Simulation summary

formula; space group; case; method; remark; result; expt.
trigonal Hf₃Nb₃C₄; #156; at 12 GPa; DFT (r2SCAN); -; "lattice parameter a 3.148 Å; unit cell dimension c 15.55 Å; crystal density 10.73 g/cm³; avg. NN distance r_NN 2.178 Å; shortest Nb nearest-neighbour distance 2.141 Å; longest Nb bond length in the first coordination shell 2.148 Å"; -
rhombohedral InAl₃Sb₄; #160; -; DFT (r2SCAN); -; atomic volume 30.8 Å³/atom; -
ScBiTa2O4S4; -; sheet; DFT (PBEsol); -; "avg. NN distance r_NN 2.177 Å; geometric thickness (center to center of the outermost atoms) 2.643 Å; lattice parameter a 6.786 Å; b-axis lattice constant 12.96 Å; mean Sc-site bond distance (CN = 3) 2.163 Å"; -
cubic Cs₂PtCl₆; #225; -; DFT (PBE); without LO-TO splitting; highest phonon wavenumber at q = 0 (without LO–TO splitting) 318 cm⁻¹; highest zone-centre phonon = 335 cm⁻¹ (powder, Raman)
rhombohedral Sc₃GaO₆; #146; in the In₃GaO₆ lattice; DFT (r2SCAN); -; calculated E_g 4.55 eV; -
orthorhombic Sb₂O₃; #56; -; HSEsol; -; calculated E_g 2.86 eV; optical gap = 3.3 eV (orthorhombic)
β-Ge3N4; P63/m; -; HSE06@PBE; -; calculated minimum direct band gap 3.128 eV; -
Mn2NiCu; R3m; +1.2% shear strain between [0001] and [11-20]; DFT (PBEsol); -; "DOS near E_F (about ±0.2 eV) 1.231 states/eV per atom; average band velocity magnitude at E_F 2.431 10⁵ m/s; ΔE vs. the undeformed cell 0.393 meV/atom; shear stress τ 0.992 GPa"; -
1T-HfSe2; P-3m1; -; revTPSS; doubtful: it includes the strain energy of another functional's geometry; E_form -1.38 eV atom⁻¹; -
hexagonal BN; #187; (0001) plane strained biaxially by +1%; r2SCAN+rVV10; doubtful: the k-points may have missed a band edge, or a crossing of bands; electron band mass 0.79 m0; -
tetragonal LaNdCuO₄; #107; -; SevenNet-0 (machine-learned potential); -; atomic volume 14.3 Å³/atom; -
cubic Cs₂Te; #225; -; DFT (PBEsol); -; calculated minimum direct band gap 2.386 eV; Cs2Te (Pnma): band gap = 3.3 eV
Hf3Zr4N7; C2/m; +1% biaxial strain in the (100) plane; DFT (PBE); -; "longest N bond length in the first coordination shell 2.336 Å; ε_zz (z normal to the (100) plane) -0.802 %"; -
InGaSe₂; -; nanosheet; DFT-LDA; -; lowest q = 0 optical phonon frequency ν_opt (minus sign if imaginary) 45.49 cm⁻¹; -
hexagonal HfWN₂; #187; -; PET-OMat-S (machine-learned potential); -; atomic volume 10.8 Å³/atom; -
AlB2-type ZrB₂; #191; ε = +3.6% along [112̄0], all other strain components zero; DFT (PBE); without LO-TO splitting; highest phonon wavenumber at q = 0 (without LO–TO splitting) 751 cm⁻¹; -
cubic MoO₂; #225; -; LAK; doubtful: it includes the strain energy of another functional's geometry; E_form -2.13 eV atom⁻¹; MoO2 (monoclinic, P21/c): formation enthalpy = -586 kJ/mol (298 K)
rhombohedral CaBi₂SnO₆; #148; (0001) plane strained biaxially by -0.75%; SCAN; -; electron band mass 0.54 m0; -
GaAlAs2; P3m1; -; DFT (PBE); -; electron band mass 0.06 m0; -
monoclinic Hf₇NbN₈; #12; -; SevenNet-l3i5 (machine-learned potential); -; E_form -1.70 eV atom⁻¹; -
orthorhombic AuAg₃; #65; +1.2% [010]/[100] shear strain; AM05; -; "DOS near E_F (about ±0.2 eV) 0.281 states/eV per atom; ΔE vs. the undeformed cell 0.303 meV/atom; shear stress τ 0.498 GPa"; -
orthorhombic Sn₂Si₅Ge₇; #44; Imm2 ordering, 48% unlike pairs; r2SCAN+rVV10; -; atomic volume 23.0 Å³/atom; -
monoclinic Ta₃NbO₁₀; #6; +1.5% [100]/[010] shear strain; DFT (PBE); -; "hole effective mass (harmonic mean over directions) 2.140 m0; ΔE vs. the undeformed cell 0.578 meV/atom; shear stress τ 0.871 GPa"; -
trigonal SnPbS₄; #156; -; PBE+D3(BJ); -; electron band mass 0.34 m0; -